Computed values

alpha-B6O was studied in PBE0, where its computed smallest direct band-gap energy E_g,dir equals 3.55 eV.
Within BLYP, hexagonal MgB2 is found to have an E_form of -0.19 eV per atom. Experimentally, it has a formation enthalpy of -51.5 kJ/mol (calorimetry).
hauerite (MnS2) (Pa-3) was studied in BEEF-vdW, where its Mn spin moment equals 4.20 μB. In experiments on MnS2 (Pa-3), the ordered moment is 5 μB (for Mn, 4.2 K).
Within rev-vdW-DF2, spinel MgCr2O4 is found to have an a of 8.342 angstrom. Experimentally, it has a = 8.333 Å (picrochromite, spinel, 299 K, X-ray diffraction).
Within AM05, spinel FeCr2O4 is found to have an a of 8.261 angstrom. Experimentally, it has a = 8.378 Å (spinel, 298 K).
Within G0W0 from HSE06, spinel CdIn2O4 (with r2SCAN cell and atomic positions) is found to have a computed bandgap energy of 3.26 eV.
ZnTe was studied in PBEsol (remark: of the electrons alone, at long wavelengths), where its RI equals 3.01 and its Δn equals 0.000. In the lab, ZnTe (F-43m) shows a refractive index of 2.684 (cubic, at 10000 nm).
CsCl-type CsBr (Pm-3m) was studied in B3LYP, where its volume per atom equals 44.2 A^3/atom.
Within LAK, Li2PbGeS4 (I-42m) (on the r2SCAN structure) is found to have a computed bandgap energy of 2.98 eV. In experiments on it, the band gap is 2.41 eV.
Bi2CdS4 (C2/m) was studied in r2SCAN+rVV10, where its a equals 13.032 angstrom, its b equals 3.976 angstrom, its cell parameter along the c axis equals 14.695 angstrom and its unit-cell angle β equals 116.31 °. Experimentally, it has a = 13.12, b = 3.986, c = 14.623 Å (single crystal, 296.2 K, single-crystal X-ray diffraction, on the paper's own axes).
La4Cu6MnS10 (P-1) was studied in revPBE+D3 (remark: D3 may have made this false), where its E_form equals -1.25 eV per atom.
CuP2 (P2_1/c) was studied in r2SCANh, where its a equals 5.770 angstrom, its b equals 4.791 angstrom, its cell parameter along the c axis equals 7.513 angstrom and its unit-cell angle β equals 112.46 °. In experiments on CuP2 (P21/c), a = 5.8, b = 4.806, c = 7.526 Å (X-ray diffraction, on the paper's own axes).
Within rev-vdW-DF2, rock-salt MgS (Fm-3m) is found to have an elastic stiffness coefficient c33 of 148 GPa, an elastic stiffness coefficient c44 of 55.6 GPa and an elastic stiffness coefficient c66 of 55.6 GPa.
cubic BaSnO3 (Pm-3m) (on the r2SCAN structure) was studied in G0W0 from r2SCAN, where its computed smallest direct band-gap energy E_g,dir equals 3.43 eV. In experiments on it, the smallest direct gap is 3.1 eV (cubic perovskite, single crystal, optical transmission).
CaB6 (Pm-3m) was studied in r2SCAN0, where its computed bandgap energy equals 1.09 eV. Experimentally, CaB6 (Pm-3m) has a band gap of 1.15 eV (cubic hexaboride, single crystal, ARPES combined with RIXS and x-ray absorption).
Within revPBE, Cr2AlC MAX phase (P6_3/mmc) is found to have a shear modulus (isotropic average) of 127 GPa, a Young's modulus (isotropic average) of 304 GPa, an isotropic transverse contraction ratio of 0.197, an elastic stiffness coefficient c11 of 334 GPa, an elastic stiffness coefficient c12 of 66.2 GPa and an elastic stiffness coefficient c13 of 90.9 GPa. Experimentally, it has a shear modulus of 116 GPa (sample of density 5.1 g/cm3), a Young's modulus of 285 GPa (ceramic) and a Poisson's ratio of 0.2.
Within HSEsol, cubic NiSe2 is found to have a computed bandgap energy of 1.48 eV.
β-brass (CuZn) (Pm-3m) was studied in r2SCAN+rVV10, where its K_0 equals 142 GPa. Experiment gives it a bulk modulus of 116.2 GPa (298 K, adiabatic).
CoBr2 (P-3m1) was studied in vdW-DF3-opt2, where its volume per atom equals 23.2 A^3/atom.
Cs2MgGe3Se8 (P212121) was studied in rev-vdW-DF2, where its computed smallest direct band-gap energy E_g,dir equals 1.28 eV. Experimentally, Cs2MgGe3Se8 (P212121) has a band gap of 2.04 eV (orthorhombic).
β-MnS (F-43m) was studied in rVV10, where its Mn spin moment equals 3.76 μB. As measured, it has an ordered moment of 5 μB (β, for Mn, 4.7 K).
ZnWO4 (P2/c) was studied in HSE06, corrected for spin-orbit coupling, where its computed bandgap energy equals 4.52 eV.
Within rev-vdW-DF2, A15 Cr3Si is found to have an E_form of -0.33 eV per atom. In experiments on it, the formation enthalpy is -138.1 kJ/mol (A15).
K3SmGa3B12S12I (P6322) was studied in optB88-vdW, where its a equals 12.867 angstrom and its cell parameter along the c axis equals 9.352 angstrom. In experiments on it, a = 12.921, c = 9.318 Å (293 K, diffraction).
body-centered cubic K was studied in optB86b-vdW, where its shear modulus (isotropic average) equals 1.34 GPa, its Young's modulus (isotropic average) equals 3.60 GPa, its isotropic transverse contraction ratio equals 0.342, its elastic stiffness coefficient c11 equals 4.3 GPa, its elastic stiffness coefficient c12 equals 3.5 GPa and its elastic stiffness coefficient c13 equals 3.5 GPa. In the lab, it shows a shear modulus of 1.3 GPa (bcc), a Young's modulus of 3.4 GPa, a Poisson's ratio of 0.35 (bcc, 298 K, annealed), a C11 of 3.7 GPa (300 K) and a C12 of 3.14 GPa (cubic, single crystal, 295 K).
rock-salt NbC (Fm-3m) was studied in PET-OMATPES (a learned potential that was trained on r2SCAN), at its own relaxed structure and not DFT's, where its volume per atom equals 11.4 A^3/atom. Measurements on it find a volume of 11.16 Å³/atom (diffraction).
Within LAK, Fe3Al2Si3O12 (Ia-3d) is found to have a volume per atom of 9.7 A^3/atom. Measurements on Fe3Al2Si3O12 (Ia-3d) find a volume of 9.54 Å³/atom (100 K, diffraction).
Within B3LYP, BaZnP2O7 (P-1) is found to have an a of 5.422 angstrom, a b of 7.634 angstrom, a cell parameter along the c axis of 7.665 angstrom, a unit cell angle ∠(b, c) of 102.89 °, a unit-cell angle β of 94.35 ° and a γ of 93.89 °.
Within HSE06, lillianite Pb3Bi2S6 (remark: it relaxed far from the starting structure) is found to have an E_form of -0.46 eV per atom.
CsCdInTe3 (C2/c) (cell and ions relaxed in r2SCAN+rVV10) was studied in CAM-B3LYP, where its computed bandgap energy equals 4.51 eV. As measured, it has a band gap of 1.78 eV (direct).
Within HSEsol, B2 TiCo (Pm-3m) is found to have a shear modulus (isotropic average) of 109 GPa, a Young's modulus (isotropic average) of 266 GPa, an isotropic transverse contraction ratio of 0.227, an elastic stiffness coefficient c11 of 291 GPa, an elastic stiffness coefficient c12 of 97.9 GPa and an elastic stiffness coefficient c13 of 97.9 GPa. Measurements on it find a shear modulus of 54 GPa, a Young's modulus of 143 GPa, a C11 of 203 GPa (rectangular parallelepiped resonance) and a C12 of 129 GPa (rectangular parallelepiped resonance).
Ni2ZrAl (Fm-3m) was studied in vdW-DF2, where its a equals 6.244 angstrom. In experiments on it, a = 6.12 Å.